A sheet of PtSeTe was studied in PBE+D3(BJ), where its density of states within about 0.2 eV of the Fermi level equals 0.307 states/eV per atom.

Within r2SCAN, Pt2Si (space group I4/mmm) (at 10 GPa) is found to have a density of states within about 0.2 eV of the Fermi level of 0.236 states/eV per atom and a mean Fermi velocity of 10.94 10⁵ m/s.

Within MACE-MPA-0+D3(BJ) (machine-learned potential), GdGa2AlO6 (space group Cm) (remark: without LO-TO splitting) is found to have a top optical phonon of 803 cm⁻¹.

Within GFN1-xTB (tight binding), ordered W0.25Mo0.75S2 (space group Imm2, #44) (+1% biaxial strain in the (010) plane) is found to have a mean electron mass of 0.79 electron masses.

Within LDA, B4 magnesium monoxide (+2% biaxial strain in the (11-20) plane) is found to have a mean electron mass of 0.34 electron masses.

AsBInN (space group P3m1, #156) was studied in PBEsol (remark: without LO-TO splitting), where its top optical phonon equals 914 cm⁻¹.

Ge2NiRu (space group P4/mmm, #123) was studied in PBEsol, where its density of states within about 0.2 eV of the Fermi level equals 0.560 states/eV per atom.

ordered Sn0.25Si0.25Ge0.5 (space group R3m, #160) (+1.6% biaxial strain in the (0001) plane) was studied in GFN1-xTB (tight binding), where its volume equals 26 Å³ per atom.

CGe3Si4 (space group P-43m, #215) (+3% uniaxial strain along [111]) was studied in SCAN, where its theoretical band gap equals 0.0 eV.

nickelous oxide (space group P4_2/mmc, #131) was studied in rigid-ion Morse (force field), where its lowest optical phonon at the zone centre (negative if imaginary) equals 99.33 cm⁻¹.

Within PBEsol, GaAlN2 (space group P3m1) (+2.4% biaxial strain in the (0001) plane) is found to have a theoretical band gap of 2.3 eV.

Within PBE, WPt (space group Pmma) (-1% biaxial strain in the (100) plane) is found to have a volume of 15 Å³ per atom.

Within PBEsol, CdPbSSe (space group R3m, #160) (+0.8% biaxial strain in the (0001) plane) is found to have an energy relative to the unstrained cell of 0.767 meV/atom and a mean in-plane stress, positive in tension of 0.718 GPa.

Within PBEsol, Co3Mo (space group P-6m2, #187) is found to have a volume of 12 Å³ per atom. Experimentally, Co3Mo (P63/mmc) has a volume of 11.69 Å³/atom (diffraction).

Within HSE06@PBE, rubidium hexafluoroarsenate(V) (space group R-3, #148) is found to have a theoretical smallest direct gap of 7.664 eV.

AlIn2Sb3 (space group P3m1, #156) (+2% uniaxial strain along [11-20]) was studied in PBE0, where its theoretical smallest direct gap equals 1.620 eV.

Within PET-OMat-S (machine-learned potential), Ag2CuSn (space group P3m1, #156) (at 8 GPa) is found to have a volume of 17 Å³ per atom.

MnO4V (space group Cmmm, #65) was studied in LDA, where its net moment equals 0.5 μB per atom.

hexagonal close-packed elemental tin was studied in LDA (remark: doubtful), where its mean Fermi velocity equals 11.34 10⁵ m/s.

Within SevenNet-0 (machine-learned potential), Ir3O8Ti (space group Cmmm, #65) (-1% uniaxial strain along [001]) is found to have a volume of 11 Å³ per atom.

L12 Ag3Mg (+1.5% biaxial strain in the (001) plane, other dimensions held) was studied in MACE-MPA-0 (machine-learned potential), where its energy relative to the unstrained cell equals 3.530 meV/atom and its mean in-plane stress, positive in tension equals 2.002 GPa.

Within PBE, ordered Ga0.75Al0.25As (space group Amm2, #38) (remark: without LO-TO splitting) is found to have a top optical phonon of 350 cm⁻¹.

Within LDA, CGe3 (space group P3m1, #156) is found to have a density of states within about 0.2 eV of the Fermi level of 0.121 states/eV per atom.

Within PBEsol, copper manganese arsenide (space group Pmm2, #25) is found to have a net moment of 0.9 μB per atom.